First-principles data

When Ga<sub>3</sub>Co<sub>2</sub>Hf<sub>3</sub> [P-62m] is calculated with GGA-PBEsol, the D(E) averaged from about 0.2 eV below to about 0.2 eV above E<sub>F</sub> is 0.532 states/eV per atom.

We ran optB86b-vdW+SOC on MnAg2Sn [Fm-3m] and found that its D(E) averaged from about 0.2 eV below to about 0.2 eV above E<sub>F</sub> is 0.366 states/eV per atom, its maximum spin magnetic moment on a single atom is 3.883 μ_B and its maximum absolute site-resolved orbital moment m<sub>orb</sub> is 0.016 μ_B.

We ran MN12-L on Bi4SeTe5 [Imm2] and found that its D(E) averaged from about 0.2 eV below to about 0.2 eV above E<sub>F</sub> is 0.606 states/eV per atom.

When Gd2Pd6In [P-3m1] is calculated with EV93 (remark: doubtful), the D(E) averaged from about 0.2 eV below to about 0.2 eV above E<sub>F</sub> is 0.375 states/eV per atom.

We ran DFT-LDA on L10 PtCo [P4/mmm] (+1.12% shear strain between [100] and [001]) and found that its D(E) averaged from about 0.2 eV below to about 0.2 eV above E<sub>F</sub> is 1.185 states/eV per atom, its average band velocity magnitude at E<sub>F</sub> is 3.784 10⁵ m/s, its DOS spin polarization near E<sub>F</sub> is -50.75 %, its maximum spin magnetic moment on a single atom is 1.666 μ_B, its energy relative to the unstrained structure is 0.797 meV per atom and its shear component of the stress tensor is 1.787 GPa. When PtCo (P4/mmm) is measured, the ordered moment is 1.7 μB (for Co, on a powder).

We ran GGA-PBEsol on Ca2MoO4 [I4/mmm] and found that its D(E) averaged from about 0.2 eV below to about 0.2 eV above E<sub>F</sub> is 0.377 states/eV per atom.

When Ta<sub>2</sub>PbBaO<sub>6</sub> [P4/mmm] (+2% biaxial strain in the (001) plane) is calculated with vdW-DF3-opt1, the D(E) averaged from about 0.2 eV below to about 0.2 eV above E<sub>F</sub> is 0.362 states/eV per atom.

When Ba2SrCoSe6 [Fm-3m] is calculated with HSE06 hybrid DFT, the D(E) averaged from about 0.2 eV below to about 0.2 eV above E<sub>F</sub> is 0.655 states/eV per atom, the DOS spin polarization near E<sub>F</sub> is -37.21 % and the maximum spin magnetic moment on a single atom is 0.172 μ_B.